Calculated properties

| Crystal | Space group | System | Theory | Computed band gap [eV] | experiment |
|---|---|---|---|---|---|
| NiTi intermetallic | - | film, in (010) orientation,, ~10 Å thick | LDA | 0.00 | - |
| AuAg3 intermetallic | No. 194 | (0001) surface plane, 7.2 Å thick | PW91 | 0.00 | - |
| indium aluminum oxide (InAlO3) | No. 167 | - | HSE06@PBE | 3.57 | - |
| potassium sodium selenide (KNaSe) | No. 216 | - | HSE06@PBE | 2.95 | - |
| cassiterite (tin(IV) oxide) | - | (001) surface plane, 4.8 Å thick | HSE06@PBE | 2.02 | bulk SnO2 (P42/mnm): band gap 3.6 eV (300 K, optical) |
| Ge2SnN4 | Pm | - | HSE06@PBE | 2.43 | - |
| Sb2Se3 | Pnma | - | PBE+D3 | 0.77 | band gap 1.2 eV (300 K) |
| In2NP | No. 156 | (11-20) surface plane, 9.7 Å thick | LDA | 0.29 | - |
| NaAgSc2Te4 | P4/mmm | - | LDA | 0.00 | - |
| Hf2ZrS6 | - | sheet | HSE03 | 1.74 | - |
| TaW3Mo2 | Amm2 | - | PBEsol | 0.00 | - |
| tetragonal BaTiO3 | P4mm | - | PBEsol | 1.76 | band gap 3.4 eV |
| Bi2Te3 | R-3m | sheet, 2 layers | PBE0@PBE | 1.34 | Bi2Te3 (R-3m): band gap 0.5 eV (film, 1 layer, In situ ARPES) |
| Li2CrO3 | Cc | - | r2SCAN | 0.00 | - |
| zinc-blende SiGe | F-43m | (110) surface, 9.9 Å film, hydrogen-capped | BLYP | 1.27 | Si0.5Ge0.5 (alloy, amorphous): optical gap 1.45 eV (film, hydrogenated a-Si,Ge:H, about 50 at.% Ge, glow discharge, Tauc plot) |
| Bi3SbSeSTe4 | - | 2D slab | LAK | 1.28 | - |
| Ti3Ta3Ru4Cu2 intermetallic | No. 164 | (10-10) surface plane, 3.8 Å thick | PBE | 0.00 | - |
| hafnium tin oxide (HfSnO4) | No. 30 | - | PBE | 2.84 | - |
| GeSiO4 | No. 14 | (001) surface plane, 4.7 Å thick | HSE06@PBE | 6.26 | - |
| bismuth oxyselenide | No. 139 | (101) surface plane, 11.2 Å thick | HSE06@PBE | 2.06 | - |
| Al2TeS | - | 2D slab | r2SCAN | 1.50 | - |
| α-cristobalite germanium(IV) oxide | No. 92 | - | SCAN | 3.52 | GeO2 (rutile, P42/mnm): band gap 4.68 eV |
| carborundum | No. 187 | - | HSE06 | 2.42 | SiC (6H, P63mc): band gap 3.02 eV (298 K) |
| lanthanum lutetium scandium oxide (La2LuScO6) | No. 156 | - | PBE | 3.52 | - |
| PdAsSe | No. 198 | (110) surface plane, 8.6 Å thick | PBEsol | 0.00 | - |
| beta-gallium monoselenide | No. 194 | 2D slab, 2L | r2SCAN+D4 | 1.99 | GaSe (P63/mmc): band gap 2.3 eV (film, 3 layers, 77 K, scanning tunnelling spectroscopy) |
| Sn2SSe | No. 31 | (100) surface plane, 6.2 Å thick | PBE | 0.81 | - |
| Sb4S3Se3 | No. 26 | - | revPBE+D3 | 0.92 | Sb4S3Se3 (alloy, Pnma): band gap 1.33 eV (nanostructure, optical absorption) |
| BeTe | F-43m | - | GW (G0W0@PBE) | 2.69 | band gap 2.7 eV (zincblende) |
| scheelite-type lead molybdenum oxide | - | (001) surface plane, 9.0 Å thick | B3LYP | 4.05 | - |
| MoSeTe | No. 160 | 2D slab, 1-layer | LDA | 1.41 | - |
| NaGaTe2 | I4/mcm | (101) surface, 15.5 Å film | HSE06@PBE | 1.22 | - |